When Sn (phase not stated) is measured, the Debye temperature is 195 K (calorimetric, low-temperature limit). We ran rVV10 on bct Sn (space group I4/mmm, #139) and found that its θD from the mean sound velocity is 128.0 K. Measurements on Be (P63/mmc) find a Debye temperature of 1440 K (compiled low-temperature limit). We ran PET-OMAD-S (machine-learned potential) on fcc Be and found that its θD from the mean sound velocity is 1269 K. We ran PET-MAD-S 1.6 (machine-learned potential) on Sn2Ge3SiN8 (space group Pm) and found that its θD from the mean sound velocity is 487.7 K. We ran DFT-r2SCAN on In2AlP2As (space group P3m1, #156) and found that its θD from the mean sound velocity is 330.6 K. We ran DFT-PBE on ZnHgS2 (space group P3m1) and found that its θD from the mean sound velocity is 224.3 K. We ran DFT-r2SCAN on HfPN3 (space group Amm2, #38) and found that its θD from the mean sound velocity is 481.6 K. As measured, ZnSnAs2 (chalcopyrite, I-42d) has a Debye temperature of 271 K. We ran DFT (LDA) on ZnSnAs2 (space group P-4m2) and found that its θD from the mean sound velocity is 273.0 K. When In2GaAlP4 (space group Pmm2, #25) is calculated with PET-MAD-S 1.6+D3(BJ) (machine-learned potential), the θD from the mean sound velocity is 356.7 K. Experiment gives Ni (Fm-3m) a Debye temperature of 456 K (calorimetric, specific-heat curve fitting). We ran DFT-r2SCAN on Ni and found that its θD from the mean sound velocity is 522.9 K. When TiInN2 (space group P4/mmm) is calculated with RPBE, the θD from the mean sound velocity is 536.6 K. When Ga4B3P7 (space group Cm) is calculated with PET-OMAD-S (machine-learned potential), the θD from the mean sound velocity is 558.5 K. When InGa2Sb3 (space group C222) is calculated with PET-OMat-S+D3(BJ) (machine-learned potential), the θD from the mean sound velocity is 217.1 K.